cubic NiO by HSE06 => computed Eg (direct) 4.99 eV, calculated density 6.82 g/cm^3, E_compound − E_competing phases -133 meV atom⁻¹ [expt.: density = 6.67 g/cm³ (cubic, 298 K); NiO (R-3m): band gap = 3.5 eV (4 K, optical reflectivity)]
F2 O2 U1 (R-3m) by HSE06+D3 => computed Eg (direct) 5.11 eV, computed Eg^SOC 4.64 eV, calculated density 6.63 g/cm^3, E_compound − E_competing phases -152 meV atom⁻¹ [expt.: density = 6.37 g/cm³ (computed from X-ray data)]
melilite-type Sr2ZnGe2O7 by HSE06 => computed Eg (direct) 5.07 eV, calculated density 4.63 g/cm^3, E_compound − E_competing phases -20 meV atom⁻¹ [expt.: band gap = 4.31 eV (powder, 295 K, diffuse reflectance)]
Mg1 Te3 Zn2 (Cc) by HSE06 => computed Eg (direct) 2.59 eV, computed Eg^SOC 2.29 eV
As1 La1 P4 (P21/m) by HSE06 => computed Eg (direct) 1.37 eV, calculated density 4.08 g/cm^3, E_compound − E_competing phases 5 meV atom⁻¹
Ca2 O3 Zn1 (P-3m1) by HSE06 => computed Eg (direct) 4.92 eV
B1 Se3 Tl1 (Cc) by HSE06 => computed Eg (direct) 2.13 eV, computed Eg^SOC 1.47 eV
KBrO3 (R3m) by HSE06 => computed Eg (direct) 5.19 eV
Ag2 Se1 (Pnma) by HSE06 => computed Eg (direct) 0.28 eV, computed Eg^SOC 0.27 eV, calculated density 7.88 g/cm^3, E_compound − E_competing phases 27 meV atom⁻¹ [expt.: Ag2 Se1 (P212121): band gap = 0.08 eV (293 K), band gap = 0.2 eV (polycrystal), density = 8 g/cm³]
I3 Te1 Tl1 (P21/c) by HSE06 => computed Eg (direct) 1.94 eV, calculated density 5.08 g/cm^3, E_compound − E_competing phases 41 meV atom⁻¹
BaCa2(AsO4)2 (R-3) by HSE06 => computed Eg (direct) 6.15 eV, calculated density 4.64 g/cm^3, E_compound − E_competing phases 29 meV atom⁻¹
spinel ZnIn2O4 (Fd-3m) by HSEsol => computed Eg (direct) 3.01 eV, calculated density 6.89 g/cm^3, E_compound − E_competing phases 32 meV atom⁻¹
Ca2Hf3O8 (C2/m) by r2SCAN => computed Eg (direct) 4.87 eV, computed Eg^SOC 4.72 eV
Ge1 Te3 Tl3 (P-1) by HSE06 => computed Eg (direct) 1.05 eV
Sn2MoO6 (P21/c) by HSE06 => computed Eg (direct) 1.88 eV, calculated density 6.70 g/cm^3
Ag2 Cd1 Ga2 Se8 Zn3 (P1) by HSE06 => computed Eg (direct) 1.81 eV
ZrSi2O6 (C2/c) by HSE06 => computed Eg (direct) 5.92 eV, computed Eg^SOC 5.88 eV
double perovskite Mn2CrSbO6 by r²SCAN+U => computed Eg (direct) 2.56 eV, computed Eg^SOC 2.40 eV
Cd1 O3 Zn2 (Cc) by HSE06 => computed Eg (direct) 1.72 eV
Cs1 Ho1 Te3 Zn1 (Cmcm) by HSE06 (remark: 4f levels left out) => computed Eg (direct) 2.16 eV, computed Eg^SOC 1.91 eV [expt.: band gap = 2.12 eV (approximate value)]
Rh1 S1 Sn1 (P21/c) by HSE06 => computed Eg (direct) 0.91 eV
As4 Be1 Sn2 Zn1 (I-4) by HSE06 => computed Eg (direct) 1.16 eV, computed Eg^SOC 1.04 eV, calculated density 5.35 g/cm^3, E_compound − E_competing phases 7 meV atom⁻¹
C6H2F4 (P21/c) by HSE06 => computed Eg (direct) 5.34 eV
Rb2 Te2 (Pbam) by HSE06 => computed Eg (direct) 1.73 eV